With vdW-DF2, we obtain for CdBr3 [C2] (remark: doubtful: it relaxed to a cell whose proportions differ from the given one's by over 8%) an average volume per atom of 36.9 Å3/atom. With HSE06 hybrid DFT, we obtain for hexagonal K2Pd [P6/mmm] an average volume per atom of 31.3 Å3/atom. With PET-OMat-S (machine-learned potential), we obtain for rhombohedral Mg4Pt2PdIn [R-3m] an average volume per atom of 17.3 Å3/atom. Calculations on trigonal ZrGe2O6 [P-31m] with DFT-LDA yield an average volume per atom of 10.2 Å3/atom. With r2SCAN meta-GGA, we obtain for Cs4CdSc2Cl12 [R-3m] an average volume per atom of 29.9 Å3/atom. With GGA-PBEsol, we obtain for tetragonal CsKNa2Te2 [I-4m2] an average volume per atom of 36.7 Å3/atom. Calculations on Ti13Fe3 [Amm2] with MACE-MPA-0 (machine-learned potential) yield an average volume per atom of 15.4 Å3/atom. With AM05, we obtain for cubic Ta3Ni [Pm-3n] an average volume per atom of 15.9 Å3/atom. Calculations on orthorhombic Cr2B3 [Cmcm] with BEEF-vdW yield an average volume per atom of 7.8 Å3/atom. Experimentally, it has a volume of 8.10 Å³/atom (diffraction). Calculations on trigonal Sb2Te3 [P-3m1] (uniaxial [1-100] strain of +1%) with SCAN+rVV10 yield an average volume per atom of 33.4 Å3/atom. Measurements on unstrained Sb2Te3 (R-3m) find a volume of 31.24 Å³/atom (diffraction). With GGA-PBEsol, we obtain for MnPt2Ni3 [Pmmm] (at 4 GPa) an average volume per atom of 12.1 Å3/atom. Calculations on tetragonal RhCo4Ga5 [P4/mmm] with GGA-PBEsol yield an average volume per atom of 11.9 Å3/atom.